Calculated properties

compound, symmetry, system, functional, remark, result, measured
KBiHf2O6, Pmm2, -1.5% uniaxial strain along [010], r2SCAN meta-GGA, -, "energy difference ΔE with respect to the unstrained lattice 2.406 meV per atom; σ (uniaxial, tension positive) -3.554 GPa", -
InAu3O2, Pmma, -, SevenNet-0 (machine-learned potential), -, volume 18 Å^3/atom, -
WTeO6, P4/mmm, -, r2SCAN meta-GGA, -, lattice parameter along the a axis 3.778 Å; c-axis lattice parameter 7.542 Å; density ρ 6.285 g/cm3; average nearest-neighbor distance ⟨d_NN⟩ 1.886 Å; d_min(O–first shell) 1.882 Å; longest center-to-vertex distance in the O coordination polyhedron 1.889 Å, -
Cu2MnSn, Cmcm, ε_biax = -1.5% in the (100) plane, DFT (PBEsol), -, density of states within about 0.2 eV of the Fermi energy 0.503 states/eV per atom; spin polarization near E_F -19.87 %; largest local spin magnetic moment μ_spin 3.123 Bohr magnetons; energy difference ΔE with respect to the unstrained lattice 4.364 meV per atom; mean in-plane stress σ_∥ (positive = tensile) -2.989 GPa, "unstrained Cu2MnSn (Heusler, Fm-3m): ordered moment = 4.1 μB (for Mn)"
PbGe5C2, P3m1, -, GFN1-xTB (tight binding), -, volume 21 Å^3/atom, -
HfTiN, Cmmm, under uniaxial strain of -2% in the [010] direction, DFT (PBEsol), -, longest center-to-vertex distance in the N coordination polyhedron 2.188 Å; mean ε_trans 0.480 %, -
Cu2NiAl, Fm-3m, P = 6 GPa, SevenNet-l3i5 (machine-learned potential), -, frequency of the lowest Γ-point optical mode (negative values denote imaginary frequencies) 188.6 cm⁻¹, -
Au2CuIn, P4/mmm, -, PET-MAD-S 1.6 (machine-learned potential), -, heat of formation -0.1 eV/atom, -
WSnS4, P-6m2, -, HSE06 hybrid DFT, -, calculated lowest direct band-gap energy E_dir 1.690 eV, -
Pt, -, -, DFT (PBEsol), -, "elastic stiffness c44 77.91 GPa; Poisson's ratio (Voigt–Reuss–Hill average) 0.395; speed of sound (longitudinal, polycrystalline) 4.180 km/s; transverse elastic wave velocity in the polycrystal 1.742 km/s; elastic Debye temperature θ_D 237.8 K", "C44 = 77 GPa (fcc), Poisson's ratio = 0.39, longitudinal speed of sound = 4.15 km/s, transverse speed of sound = 1.67 km/s (polycrystal, 293 K), Debye temperature = 240 K (compiled low-temperature limit)"
GaBNAs, P-6m2, under uniaxial strain of -1% in the [11-20] direction, DFT-LDA, without LO-TO splitting, highest optical phonon frequency at Γ 938 cm⁻¹, -
TiMg, Pm-3m, -, EAM (force field), -, elastic stiffness c11 92.00 GPa; elastic stiffness c12 108.4 GPa; elastic stiffness c44 70.60 GPa, -
GaBAs2, P-4m2, -, r2SCAN meta-GGA, -, bulk modulus B 98 GPa, -
MgAl, R-3m, -, DFT (PBE), -, density of states within about 0.2 eV of the Fermi energy 0.398 states/eV per atom; average Fermi velocity 12.28 10⁵ m/s, -
YTaO4, P-4m2, -, r2SCAN meta-GGA, -, heat of formation -3.4 eV/atom, "YTaO4 (M' monoclinic, P2/c): formation enthalpy = -2067 kJ/mol, or -3.571 eV/atom (powder, 298 K, oxide melt solution calorimetry with literature oxide enthalpies)"
Ru2AsSi, Fm-3m, -, r2SCAN meta-GGA, -, volume 13 Å^3/atom, -
Sr3NdMn2O8, Amm2, -, PBE+U, -, heat of formation -2.9 eV/atom, -
LiFePO4, R-3, ε_biax = +4.5% in the (0001) plane, DFT (PBE), not the ground state, largest local spin magnetic moment μ_spin 3.355 Bohr magnetons; energy difference ΔE with respect to the unstrained lattice 25.03 meV per atom; mean in-plane stress σ_∥ (positive = tensile) 7.372 GPa, "unstrained LiFePO4 (olivine, Pnma): ordered moment = 3.93 μB (single crystal, for Fe, 10 K, single-crystal neutron diffraction)"
SnSi2C3, Cmc21, -, DFT-LDA, -, calculated lowest direct band-gap energy E_dir 2.489 eV, -
C49-TiSi2, -, under uniaxial strain of -2% in the [010] direction, DFT-LDA, -, density of states within about 0.2 eV of the Fermi energy 0.267 states/eV per atom, -
GeSi3O8, C2, ε_biax = +1% in the (001) plane, LAK, -, m_h* (harmonic average over directions) 2.424 m_e, -
Hf2Zr3VN6, C2, +1.5% uniaxial strain along [010], r2SCAN meta-GGA, -, "density of states within about 0.4 eV of the Fermi energy 0.358 states/eV per atom; energy difference ΔE with respect to the unstrained lattice 2.501 meV per atom; σ (uniaxial, tension positive) 4.752 GPa", -
ReAg, Cmmm, -, PET-OMat-S (machine-learned potential), -, frequency of the lowest Γ-point optical mode (negative values denote imaginary frequencies) -42.24 cm⁻¹, -
Cd4HgTe5, Imm2, under uniaxial strain of +1.5% in the [100] direction, SevenNet-l3i5 (machine-learned potential), -, volume 37 Å^3/atom, -
Sr5Bi3, P63/mcm, under uniaxial strain of +1.5% in the [11-20] direction, DFT (PBEsol), -, "density of states within about 0.4 eV of the Fermi energy 0.334 states/eV per atom; energy difference ΔE with respect to the unstrained lattice 1.634 meV per atom; σ (uniaxial, tension positive) 0.940 GPa", -
Sc2GaN3, P-3m1, -, DFT-LDA, -, calculated lowest direct band-gap energy E_dir 1.916 eV, -
Ti3AlSi, Pm-3m, -, DFT (PBE), -, density of states within about 0.2 eV of the Fermi energy 0.848 states/eV per atom; G_Hill 49.60 GPa; E_VRH 126.3 GPa; elastic stiffness c11 260.1 GPa; elastic stiffness c12 9.08 GPa; elastic stiffness c44 23.53 GPa, -
In3GaSbP3, R3m, -, DFT-LDA, -, volume 25 Å^3/atom, -
HgZnTe2, Pm, -, PET-OMat-S (machine-learned potential), -, heat of formation -0.1 eV/atom, -
Co3Cu4Pt, P3m1, -, EAM (force field), -, bulk modulus B 155 GPa, -
Ge5Si6C5, Cm, P = 8 GPa, DFT (PBE), -, density of states within about 0.4 eV of the Fermi energy 0.144 states/eV per atom, -
Ge2BiSbSe5, R3m, -, rVV10, -, heat of formation -0.3 eV/atom, -